Simulation summary

compound; space group; method; compression modulus [GPa]; experimental value
Ni4La3Si2; C2/m; r²SCAN; 81; -
C14H6Ag2N2NiO10; P-1; r2SCAN+rVV10; 29; -
Ca2Si5N8; Cc; r²SCAN; 175; -
BiSnZn2Ba; P4/nmm; r2SCAN+rVV10; 51; -
C12H19NNiSi; P-1; r2SCAN+rVV10; 11; -
MgCaBa; Imma; r²SCAN; 16; -
Sn3AuSe2; I4/mmm; r2SCAN+rVV10; 64; -
Al3FeSr2O8; P21; r2SCAN+U; 77; -
Sr4Al6O12(SO4); I-43m; r²SCAN; 87; -
GeAsTe2; Pmmm; r2SCAN+rVV10; 61; -
HgMgO2; C2/c; r²SCAN; 103; -
Y2MgS4; Cmc21; r²SCAN; 75; -
IrSc2CoO8; Cmmm; r2SCAN+U; 177; -
Zn3Ni4Ta2; P-3m1; r²SCAN; 191; -
La4CaS5; I4/m; r2SCAN+rVV10; 82; -
GaCoSc; P-62m; r²SCAN; 108; -
SnZr3N2; P63/mmc; r²SCAN; 178; -
Mg3Si2; C2/c; r²SCAN; 54; -
Y8CAs3Se4; R-3m; r²SCAN; 85; -
Heusler CrFe2Si; -; r²SCAN; 258; -
Zr8O3N; C2/m; r²SCAN; 171; -
K2CeBr2Cl4; C2/m; r2SCAN+rVV10; 14; -
La2CaSr3Te6; C2/m; r2SCAN+rVV10; 45; -
TiBaS3; Cc; r²SCAN; 40; TiBaS3 (P63/mmc): bulk modulus = 55.4 GPa (powder, synchrotron XRD in a diamond anvil cell)
Mo8NbTa3; Immm; r²SCAN; 250; -
Ti2AsSe2; R-3m; r2SCAN+rVV10; 51; -
Zn2YLaAs2O2; P4mm; r²SCAN; 78; -
CdPt2Ca2; Immm; r²SCAN; 81; -
In3Co2Ti3; P-62m; r²SCAN; 122; -
Zn2Ba2O2TeSe; P3m1; r²SCAN; 51; -
Hf3C2; R-3m; r²SCAN; 171; -
UCl3·6H2O; P2/c; r2SCAN+rVV10; 26; -